Computed values

Formula & Space group & System & measured & Theory & Remark & Result \\
\hline
CoFeMn & I4mm & -1% uniaxial strain along [110] & - & MACE-MPA-0 (machine-learned potential) & - & volume 11.1 Å3/atom \\
gallium selenide (GaSe) & - & 2D sheet, +2% biaxial strain in its plane & - & LDA & - & ionization potential (IP) 5.94 eV \\
ordered Mg0.75Zn0.25Se & P3m1 & - & - & LDA & - & volume 24.5 Å3/atom \\
Hf2Ba2N3Cl3 & P-4m2 & - & - & HSE06@PBE & - & theoretical bandgap 1.45 eV \\
InAuSe2 & P3m1 & - & - & MACE-MPA-0 (machine-learned potential) & without LO-TO splitting & highest Γ-point phonon frequency 183 cm^-1 \\
ordered Sn0.25Ge0.75 & P3m1 & -1.2% uniaxial strain along [0001] & - & PBEsol & - & average lateral strain 0.248 % \\
Al3Rh2Mn3 & P-6m2 & - & - & SevenNet-0 (machine-learned potential) & - & volume 15.4 Å3/atom \\
face-centered cubic copper & - & - & bulk modulus = 137 GPa (fcc) & AM05 & - & bulk elastic modulus 173 GPa \\
1T-titanium diselenide & - & - & volume = 21.80 Å³/atom (diffraction) & rev-vdW-DF2 & - & volume 21.4 Å3/atom \\
iridium triphosphide (IrP3) & Im-3 & on the lattice of IrAs3 & - & r2SCAN & - & Poisson's ratio (Hill) 0.050; isotropic aggregate V_P 5.672 km/s; v_t (polycrystal) 3.905 km/s; θ_D from the mean sound velocity 471.8 K \\
FeB-type zirconium monosilicide & - & - & - & r2SCAN & - & near-Fermi-level density of states (DOS, window half-width ≈ 0.2 eV) 0.236 states/eV per atom \\
cubic indium phosphide & F-43m & -1% uniaxial strain along [111] & unstrained InP (sphalerite, F-43m): band gap = 1.35 eV (at Γ) & GW (G0W0@PBE) & - & theoretical bandgap 1.25 eV \\
CuAuO & Cmme & on the lattice of InCuO & - & PBE & - & average nearest-neighbour interatomic distance 2.047 Å; average distance from the Au site to its 2 nearest neighbors 2.346 Å \\
NbTaLi2O6 & Amm2 & - & - & PBE & - & lattice parameter along the a axis 5.674 Å; cell length b 6.635 Å; c-axis lattice parameter 7.633 Å; crystal density 4.435 g/cc; average nearest-neighbour interatomic distance 1.912 Å \\
Sn2Zr2SSe7 & Cm & -1.5% biaxial strain in the (100) plane & - & PBE+D3(BJ) & - & lattice parameter along the a axis 24.88 Å; cell length b 3.690 Å; c-axis lattice parameter 6.581 Å; crystal density 5.685 g/cc; average nearest-neighbour interatomic distance 2.654 Å; minimum distance from S to its nearest neighbors 2.499 Å \\
Hg2BaP2 & I4/mmm & - & - & PBEsol & - & crystal density 8.232 g/cc; average nearest-neighbour interatomic distance 2.712 Å; lattice parameter along the a axis 4.470 Å; c-axis lattice parameter 12.12 Å; average distance from the Hg site to its 4 nearest neighbors 2.974 Å \\